Computed values

## Fe₇Co₅PtNi in P4mm, 20 GPa
r2SCAN meta-GGA results
lattice constant a: 2.752 Å
lattice constant c: 20.02 Å
density: 10.29 g/cm³
mean distance to the nearest neighbour: 2.398 Å
shortest distance from Co to its first shell of neighbours: 2.371 Å
longest distance from Co to its first shell of neighbours: 2.774 Å

## SbSe₂ in C2/m, +2% biaxial strain parallel to (001)
HSE06+D3 results
lattice constant a: 11.55 Å
lattice constant b: 4.103 Å
lattice constant c: 7.989 Å
density: 5.283 g/cm³
mean distance to the nearest neighbour: 2.496 Å
shortest distance from Sb to its first shell of neighbours: 2.564 Å

## Al6Te2Se3S in P3m1, -1% biaxial strain in the (0001) plane
HSE06+D3 results
lattice constant a: 3.779 Å
lattice constant c: 25.54 Å
density: 3.606 g/cm³
mean distance to the nearest neighbour: 2.482 Å
shortest distance from Te to its first shell of neighbours: 2.592 Å
longest distance from Te to its first shell of neighbours: 2.593 Å

## Zr₂Ir₃CuSi₄ in P4̄m2, +1% biaxial strain parallel to (001)
r2SCAN meta-GGA results
lattice constant a: 3.965 Å
lattice constant c: 9.920 Å
density: 9.957 g/cm³
mean distance to the nearest neighbour: 2.476 Å
shortest distance from Si to its first shell of neighbours: 2.311 Å
longest distance from Si to its first shell of neighbours: 2.395 Å

## CeRuFe in Imma
DFT (PBEsol) results
lattice constant a: 4.692 Å
lattice constant b: 5.532 Å
lattice constant c: 7.441 Å
density: 10.21 g/cm³
mean distance to the nearest neighbour: 2.607 Å

## Li in I4/mmm
DFT (PBEsol) results
lattice constant a: 3.047 Å
lattice constant c: 4.345 Å
density: 0.571 g/cm³
mean distance to the nearest neighbour: 3.047 Å
measured: Li (bc cubic, Im-3m): density 0.534 g/cm³ (293 K)

## FePd2Au in P4/mmm, spins parallel
DFT (PBEsol) results
lattice constant a: 2.765 Å
lattice constant c: 7.581 Å
density: 13.34 g/cm³
mean distance to the nearest neighbour: 2.642 Å

## W₅Ta in P4/mmm, -1% biaxial strain parallel to (001)
r2SCAN meta-GGA results
lattice constant a: 3.155 Å
lattice constant c: 9.686 Å
density: 18.95 g/cm³
mean distance to the nearest neighbour: 2.743 Å
shortest distance from Ta to its first shell of neighbours: 2.783 Å
longest distance from Ta to its first shell of neighbours: 2.783 Å

## Ga5As2Sb3 in R3m
r2SCAN meta-GGA results
lattice constant a: 4.212 Å
lattice constant c: 51.59 Å
density: 5.429 g/cm³
mean distance to the nearest neighbour: 2.535 Å

## LiLu₂NbO₆ in P2₁/c, -1.6% biaxial strain parallel to (010)
HSE06 hybrid DFT results
lattice constant a: 5.171 Å
lattice constant b: 5.560 Å
lattice constant c: 9.283 Å
density: 7.925 g/cm³
mean distance to the nearest neighbour: 2.017 Å
shortest distance from Lu to its first shell of neighbours: 2.162 Å

## Lu₄Sn₃GeO₁₄ in R3̄m
HSE06 hybrid DFT results
lattice constant a: 7.205 Å
lattice constant c: 17.70 Å
density: 8.468 g/cm³
mean distance to the nearest neighbour: 2.041 Å

## NiSe2 in C2/m, +1.2% biaxial strain in the (001) plane
r2SCAN meta-GGA results
lattice constant a: 18.52 Å
lattice constant b: 3.624 Å
lattice constant c: 4.862 Å
density: 6.616 g/cm³
mean distance to the nearest neighbour: 2.411 Å
shortest distance from Ni to its first shell of neighbours: 2.397 Å
measured: unstrained NiSe2 (cubic, Pa-3): density 6.795 g/cm³ (293 K, X-ray cell volume)

## C₅H₄N₂O₃S₂ in P1̄
r2SCAN+D3(BJ) results
lattice constant a: 5.737 Å
lattice constant b: 7.319 Å
lattice constant c: 9.012 Å
density: 1.965 g/cm³
mean distance to the nearest neighbour: 1.232 Å
shortest distance from S to its first shell of neighbours: 1.734 Å
measured: a = 5.833, b = 7.459, c = 9.197 Å (293 K, X-ray diffraction, on the paper's own axes)

## C₂Cl₄N₃P in Cmcm, -2% uniaxial strain parallel to [001]
HSE06+D3 results
lattice constant a: 7.287 Å
lattice constant b: 12.91 Å
lattice constant c: 8.591 Å
density: 1.963 g/cm³
mean distance to the nearest neighbour: 1.552 Å
shortest distance from Cl to its first shell of neighbours: 1.720 Å

## Cd2Mn2SSe3 in P1, +1.2% uniaxial strain along [001]
r2SCAN meta-GGA results
lattice constant a: 4.159 Å
lattice constant b: 6.833 Å
lattice constant c: 7.365 Å
density: 4.789 g/cm³
mean distance to the nearest neighbour: 2.526 Å
shortest distance from S to its first shell of neighbours: 2.455 Å

## CsPtF₆ in R3̄m, -2% uniaxial strain parallel to [11̄00]
r2SCAN meta-GGA results
lattice constant a: 7.868 Å
lattice constant c: 7.915 Å
density: 5.137 g/cm³
mean distance to the nearest neighbour: 2.045 Å
mean transverse strain: 0.469 %

## SnHgZn₂S₄ in I4̄2m, -3% biaxial strain parallel to (001)
HSE06 hybrid DFT results
lattice constant a: 5.532 Å
lattice constant c: 12.46 Å
density: 5.038 g/cm³
mean distance to the nearest neighbour: 2.435 Å
shortest distance from Zn to its first shell of neighbours: 2.360 Å
longest distance from Zn to its first shell of neighbours: 2.360 Å

## Pb₂Zn₃Se₅ in R3m, 3 GPa
r2SCAN meta-GGA results
lattice constant a: 3.995 Å
lattice constant c: 57.72 Å
density: 6.278 g/cm³
mean distance to the nearest neighbour: 2.508 Å
mean distance from the Se site to its first shell of neighbours: 2.433 Å

## Li₂MgZnN₂ in R3m
DFT (PBEsol) results
lattice constant a: 3.474 Å
lattice constant c: 16.98 Å
density: 3.695 g/cm³
mean distance to the nearest neighbour: 2.084 Å

## ZrTaW₂C₄ in C2/m, 1.5 GPa
r2SCAN meta-GGA results
lattice constant a: 10.41 Å
lattice constant b: 3.145 Å
lattice constant c: 5.511 Å
density: 12.83 g/cm³
mean distance to the nearest neighbour: 2.178 Å
shortest distance from Ta to its first shell of neighbours: 2.199 Å

## Co₂Ga₂Ge in P3̄m1, +2% biaxial strain parallel to (0001)
r2SCAN meta-GGA results
lattice constant a: 4.031 Å
lattice constant c: 4.856 Å
density: 8.019 g/cm³
mean distance to the nearest neighbour: 2.418 Å
shortest distance from Ge to its first shell of neighbours: 2.418 Å
longest distance from Ge to its first shell of neighbours: 2.418 Å

## LiMnAs in P4/nmm
DFT (PBEsol) results
lattice constant a: 4.070 Å
lattice constant c: 6.039 Å
density: 4.543 g/cm³
mean distance to the nearest neighbour: 2.513 Å
shortest distance from Mn to its first shell of neighbours: 2.469 Å
longest distance from Mn to its first shell of neighbours: 2.469 Å
measured: a = 4.263, c = 6.179 Å (diffraction), density 4.02 g/cm³ (LiMnP type, measured density)

## SrMoPO₂ in P4/mmm, 4 GPa
r2SCAN meta-GGA results
lattice constant a: 4.005 Å
lattice constant c: 4.759 Å
density: 5.364 g/cm³
mean distance to the nearest neighbour: 2.244 Å
shortest distance from Sr to its first shell of neighbours: 2.832 Å
longest distance from Sr to its first shell of neighbours: 3.110 Å

## Li₂SrSnSe₄ in I4̄2m
r2SCAN meta-GGA results
lattice constant a: 7.034 Å
lattice constant c: 8.300 Å
density: 4.335 g/cm³
mean distance to the nearest neighbour: 2.635 Å